Calculated properties

Calculations on K2AgCeBr6 (Fm-3m) with DFT-r2SCAN yield a largest atomic moment of 1.01 μB, a magnetisation of 0.03 T and a lead of parallel spins over the best other order of 0.0 meV per magnetic atom.
With DFT-r2SCAN, we obtain for KCr2SbO6 (P6_322, no. 182) a largest atomic moment of 2.43 μB, a magnetisation of 0.00 T and a lead of parallel spins over the best other order of -1 meV per magnetic atom.
Calculations on Li3Fe3Te2O12 (P1) with DFT-r2SCAN yield a largest atomic moment of 3.84 μB, a magnetisation of 0.28 T and a lead of parallel spins over the best other order of -116 meV per magnetic atom.
Calculations on the gadolinium rhodium silicide GdRh3Si2 (Imma, no. 74) with DFT-r2SCAN yield a largest atomic moment of 7.07 μB, a magnetisation of 0.87 T, a size of the spin polarisation at Fermi level of 3 % and a lead of parallel spins over the best other order of 7 meV per magnetic atom.
With r2SCAN+rVV10, we obtain for Li2MnS3 (C2/m) a largest atomic moment of 2.97 μB, a magnetisation of 0.00 T and a lead of parallel spins over the best other order of -2.7 meV per magnetic atom.
With r2SCAN+rVV10, we obtain for NaCa2GdTe4 (I4/mmm) a largest atomic moment of 7.03 μB, a magnetisation of 0.00 T and a lead of parallel spins over the best other order of -5 meV per magnetic atom.
With r2SCAN+U, we obtain for CsCaMoF5 (Pmmm) a largest atomic moment of 2.12 μB, a magnetisation of 0.00 T and a lead of parallel spins over the best other order of -31 meV per magnetic atom.
Calculations on UAuSb2 (P4/nmm) with DFT-r2SCAN (remark: the magnetic order is undecided) yield a largest atomic moment of 2.54 μB, a magnetisation of 0.31 T, a size of the spin polarisation at Fermi level of 73 % and a lead of parallel spins over the best other order of 2 meV per magnetic atom. As measured, it has a saturation moment per atom of 0.2 μB (1.9 K, spontaneous magnetization).
Calculations on the rubidium lithium manganese oxide RbLiMnO2 (I-4m2, no. 119) with DFT-r2SCAN yield a largest atomic moment of 3.77 μB, a magnetisation of 0.00 T and a lead of parallel spins over the best other order of -157 meV per magnetic atom.
With DFT-r2SCAN, we obtain for MoCrB4 (P63mc) a largest atomic moment of 0.38 μB, a magnetisation of 0.00 T, a size of the spin polarisation at Fermi level of 0.0 % and a lead of parallel spins over the best other order of -3 meV per magnetic atom.
With r2SCAN+U, we obtain for MgMnTeO6 (P312, no. 149) a largest atomic moment of 2.59 μB, a magnetisation of 0.00 T and a lead of parallel spins over the best other order of -3 meV per magnetic atom.
Calculations on the nickel molybdenum oxide NiMoO3 (P-1, no. 2) with r2SCAN+U (remark: the magnetic order is undecided) yield a largest atomic moment of 1.66 μB and a magnetisation of 0.00 T.
Calculations on NaMnHO (I2_12_12_1, no. 24) with DFT-r2SCAN yield a largest atomic moment of 3.53 μB, a magnetisation of 0.00 T and a lead of parallel spins over the best other order of -224 meV per magnetic atom.
Calculations on USb2 (uranium diantimonide) (P4/nmm, no. 129) with DFT-r2SCAN yield a largest atomic moment of 2.30 μB, a magnetisation of 0.00 T, a size of the spin polarisation at Fermi level of 0.0 % and a lead of parallel spins over the best other order of -79 meV per magnetic atom. Measurements on it find an ordered moment of 1.9 μB (for U, at a low temperature, by neutron diffraction, on a single crystal).
Calculations on LiEuAlO3 (Cc) with DFT-r2SCAN yield a largest atomic moment of 6.63 μB, a magnetisation of 1.06 T and a lead of parallel spins over the best other order of 3 meV per magnetic atom.
Calculations on KVP (P4/nmm) with DFT-r2SCAN yield a largest atomic moment of 1.15 μB, a magnetisation of 0.00 T, a size of the spin polarisation at Fermi level of 0.0 % and a lead of parallel spins over the best other order of -59 meV per magnetic atom.
Calculations on Ce2O3 (cerium(III) oxide) (P-3m1, no. 164) with DFT-r2SCAN yield a largest atomic moment of 0.90 μB, a magnetisation of 0.00 T and a lead of parallel spins over the best other order of -3 meV per magnetic atom.
Calculations on FeCoAs (Pnma) with DFT-r2SCAN yield a largest atomic moment of 2.83 μB, a magnetisation of 0.74 T, a size of the spin polarisation at Fermi level of 7 % and a lead of parallel spins over the best other order of 30 meV per magnetic atom.
Calculations on Mn7V2O10 (P-1) with r2SCAN+U (remark: the magnetic order is undecided) yield a largest atomic moment of 4.23 μB and a magnetisation of 0.28 T.
With DFT-r2SCAN, we obtain for LiMnS2 (Pnnm) a largest atomic moment of 3.59 μB, a magnetisation of 0.00 T and a lead of parallel spins over the best other order of -20 meV per magnetic atom.
With DFT-r2SCAN, we obtain for the vanadium manganese hydride VMn2H6 (Immm, no. 71) a largest atomic moment of 3.45 μB, a magnetisation of 0.24 T, a size of the spin polarisation at Fermi level of 34 % and a lead of parallel spins over the best other order of -34 meV per magnetic atom.
Calculations on the yttrium iron sulfide YFeS2 (I4_122, no. 98) with DFT-r2SCAN yield a largest atomic moment of 2.90 μB and a magnetisation of 0.00 T.
Calculations on γ′-TiCo3 with DFT-PBE yield a largest atomic moment of 1.12 μB, a magnetisation of 0.67 T and a size of the spin polarisation at Fermi level of 84 %.
With DFT-PBE, we obtain for Mn3CoN (P-4m2) a largest atomic moment of 2.15 μB, a magnetisation of 0.00 T, a size of the spin polarisation at Fermi level of 0.0 % and a lead of parallel spins over the best other order of -104 meV per magnetic atom.